Al1 B1 N2 [P4̄m2], -1.5% biaxial strain in the (001) plane, other dimensions held by GW (G₀W₀@PBEsol) -> calculated bandgap energy 4.6 eV
Mo1 N2 Zr1 [R3̄m], +0.75% biaxial strain in the (0001) plane by GGA-PBEsol -> calculated bandgap energy 0.0 eV
Hf1 O6 Pb2 Ti1 [Fm3̄m] by LDA -> calculated bandgap energy 2.3 eV
Mg1 O1, -2.4% biaxial strain in the (111) plane by PW91 -> calculated bandgap energy 4.8 eV [experimental value: unstrained Mg1 O1 (Fm-3m): band gap 7.8 eV (direct)]
Cd1 Ge1 Pb1 S4 [I4̄], +2.4% biaxial strain in the (001) plane by r²SCAN -> calculated bandgap energy 2.3 eV
Cs2RbInF6 [Fm-3m], -3% uniaxial strain along [111] by PBE+D3(BJ) -> calculated bandgap energy 5.6 eV
C1 Ge2 Pb1 [P3m1], at 1.5 GPa by rev-vdW-DF2 -> calculated bandgap energy 0.0 eV
As1 Bi1 Se2 Te1, isolated sheet, on the lattice of BiSbSe2Te by GGA-PBE -> calculated bandgap energy 0.6 eV
Hf1 Nb2 O8 Ti1 [Pm], at 8 GPa by HSE03 -> calculated bandgap energy 0.0 eV
orthorhombic perovskite BaTiO₃, +1.2% biaxial strain in the (001) plane by r²SCAN -> calculated bandgap energy 2.5 eV [experimental value: BaTiO3 (P4mm): band gap 3.2 eV (undoped)]
Al1 Ga1 N3 Y1 [P3m1] by LDA -> calculated bandgap energy 1.7 eV
N1 Sc1 [P6₃mc], on the lattice of InN by LAK -> calculated bandgap energy 3.3 eV [experimental value: unstrained N1 Sc1 (Fm-3m): band gap 0.9 eV]
NaTaS3 [R3c] by PBE0@PBE -> calculated bandgap energy 2.5 eV
6H-SiC [P6₃mc], started as P63mc (form 1) by HSE -> calculated bandgap energy 3.0 eV [experimental value: band gap 3.0 eV (6H, UV-Vis-NIR transmission)]
Se1 Te1 Zn2 [P3m1], -0.5% biaxial strain in the (11-20) plane by HSE -> calculated bandgap energy 1.3 eV [experimental value: unstrained ZnSe0.5Te0.5 (alloy, F-43m): band gap 2.3 eV]
Br4 Ca1 Cd1 [P2/m], -3% uniaxial strain along [001] by HSE06@PBE -> calculated bandgap energy 4.1 eV
Mo1 S4 Se4 W3 [Pm], +0.75% uniaxial strain along [010] by HSE06@PBE -> calculated bandgap energy 1.2 eV
Cd1 Pb1 Sn1 Te3 [Cm], +4.5% uniaxial strain along [100], other dimensions held by GGA-PBEsol -> calculated bandgap energy 0.0 eV
Mo1 S5 Zr1 [Pm] by GGA-PBEsol -> calculated bandgap energy 0.0 eV
Ga1 In1 N4 Sc2 [P2₁/m] by PBE0 -> calculated bandgap energy 3.3 eV
Ca2 O6 Ti1 Zr1 [P4/mmm] by HSEsol -> calculated bandgap energy 3.0 eV
Ga1 S1, isolated sheet, on the lattice of GaSe by GGA-PBE -> calculated bandgap energy 1.3 eV
Ge3 Pd1 Pt3 Si1 [Pm], -1.6% biaxial strain in the (010) plane by r²SCAN -> calculated bandgap energy 0.0 eV
Hf1 O8 Zr3 [P4̄m2] by GW (G₀W₀@PBE) -> calculated bandgap energy 5.7 eV